[GGA-PBEsol] Ba2SrTi3O9 (Cmm2), -3.6% biaxial strain in the (010) plane, other dimensions held (remark: doubtful): strain-induced change in total energy = 41.23 meV/atom
[PET-OMat-S (machine-learned potential)] W2MoO9 (Cmmm), +4.5% biaxial strain in the (001) plane: strain-induced change in total energy = 76.19 meV/atom, average in-plane stress (tensile positive) = 15.98 GPa
[GGA-PBE] Al2NP (#160), uniaxial [0001] strain of -0.75%: a = 3.487 Å, lattice parameter c = 17.35 Å, mass density = 2.699 g/cm³, mean nearest-neighbour distance = 2.036 Å, shortest bond length from Al to its first coordination sphere = 1.904 Å, longest Al–X distance (X = first-shell neighbor) = 2.077 Å
[GGA-PBE] HCdOCl (P63mc), +2.4% uniaxial strain along [11-20], other dimensions held (remark: without LO-TO splitting): highest-frequency Γ mode without LO–TO splitting = 3645 cm-1
[MACE-MPA-0 (machine-learned potential)] TiMoCo6 (P-6m2), +2.4% biaxial strain in the (0001) plane: average volume per atom = 12.0 Å³/atom
[GGA-PBE] In2Ga2PSbAs2 (#5), uniaxial [010] strain of +0.5%: average volume per atom = 27.3 Å³/atom
[r²SCAN] ZrPt2NiSi4 (#6), uniaxial [001] strain of +1.2%: average DOS within approximately ±0.2 eV of the Fermi level = 0.496 states/eV per atom
[GGA-PBE] GeSb2Se2Te2 (#119): formation energy from the elements = -0.06 eV/atom
[r²SCAN] yttrium oxytelluride (#139), biaxial ε_∥ = +2%, (001) plane: hole conductivity effective mass (directional harmonic mean) = 0.461 m₀, strain-induced change in total energy = 9.813 meV/atom, average in-plane stress (tensile positive) = 4.011 GPa
[LDA] Al3BP2As2 (#25): theoretical lowest direct band-gap energy E_dir = 0.567 eV
[GGA-PBE] YAuCu4 (#216): average volume per atom = 15.2 Å³/atom
[GGA-PBE] Nb2Si3C5 (#156): formation energy from the elements = -0.01 eV/atom
[GGA-PBEsol] SrCaSn2O6 (Fm-3m): average volume per atom = 13.2 Å³/atom
[GGA-PBEsol] In6As5Sb (Cm): mass density = 5.606 g/cm³, mean nearest-neighbour distance = 2.648 Å, a = 22.58 Å, cell length b = 4.353 Å, lattice parameter c = 7.145 Å, β angle of the conventional unit cell = 90.02 °
[HSE] wurtzite beryllia, biaxial ε_∥ = +3.6%, (0001) plane: theoretical VBM–CBM gap = 8.57 eV; vs expt.: unstrained BeO (wurtzite, P63mc): band gap 10.6 eV
[GGA-PBE] FeCo2Ni (#123): total magnetic moment per atom = 1.61 Bohr magnetons per atom
[GGA-PBE] hafnium disilicide (#139): average DOS within approximately ±0.2 eV of the Fermi level = 0.677 states/eV per atom, mean magnitude of the group velocity on the Fermi surface = 5.360 10⁵ m/s
[GGA-PBE] Pb5Ge7 (#143): formation energy from the elements = 0.26 eV/atom
[MACE-MPA-0 (machine-learned potential)] NiAg11Sn3Sb (Pm), -3% biaxial strain in the (100) plane: average volume per atom = 18.7 Å³/atom
[LDA] SnGeS3Se (#1) (remark: doubtful): hole conductivity effective mass (directional harmonic mean) = 0.675 m₀
[r2SCAN+rVV10] ordered GeSe0.5Te0.5, ultrathin sheet: hole conductivity effective mass (directional harmonic mean) = 0.142 m₀
[r²SCAN] Al2Ge2O5 (#164) (remark: doubtful: it includes the strain energy of another functional's geometry): formation energy from the elements = -1.80 eV/atom
[GGA-PBE] Sr3Zr2HfO9 (#164), cell parameters taken from Ba3Zr2HfO9 (remark: doubtful): hole conductivity effective mass (directional harmonic mean) = 1.320 m₀
[GGA-PBE] ordered Hg0.5Zn0.5S (#156): average electron effective mass = 0.06 m₀
[PBE+D3(BJ)] BiSb3Se4Te2 (#6), biaxial ε_∥ = +0.8%, (001) plane: theoretical lowest direct band-gap energy E_dir = 0.215 eV
[r²SCAN] Sn3Ge3Si6N16 (P1), -2.25% biaxial strain in the (010) plane (remark: doubtful: two programs disagree under PBEsol): shortest bond length from Ge to its first coordination sphere = 1.791 Å
[r²SCAN] RbCrSe2O6 (#186): largest local spin magnetic moment μ_spin = 2.870 μ_B
[GGA-PBE] Ga2NP (#156): a = 3.553 Å, lattice parameter c = 5.900 Å, mass density = 4.747 g/cm³, mean nearest-neighbour distance = 2.089 Å
[GGA-PBEsol] CsO3Cl (#62), biaxial ε_∥ = +1.2%, (001) plane: hole conductivity effective mass (directional harmonic mean) = 4.728 m₀, strain-induced change in total energy = -0.012 meV/atom, average in-plane stress (tensile positive) = 0.127 GPa
[PET-OMat-S (machine-learned potential)] ZrCoAuIn (#99): lowest zone-center optical phonon frequency (negative if imaginary) = 65.01 cm-1
[GGA-PBE] CdAlGaS4 (#3), uniaxial [100] strain of -1%: average volume per atom = 23.3 Å³/atom
[GGA-PBEsol] Cs4SnGeCl12 (R-3m): mass density = 3.502 g/cm³, mean nearest-neighbour distance = 2.658 Å, a = 7.279 Å, lattice parameter c = 35.60 Å, avg. NN distance at the Sn site (6 neighbors) = 2.451 Å